Computed values

PET-OMat-S (machine-learned potential) gives GaNbC2 [P63mc, No. 186] a volume of 13.8 A^3/atom. Experimentally, unstrained SiO2 (P3221) has a volume of 12.58 Å³/atom (298 K, diffraction). PBE gives α-quartz SiO2 ((0001) in-plane biaxial strain of +3%) a volume of 14.2 A^3/atom.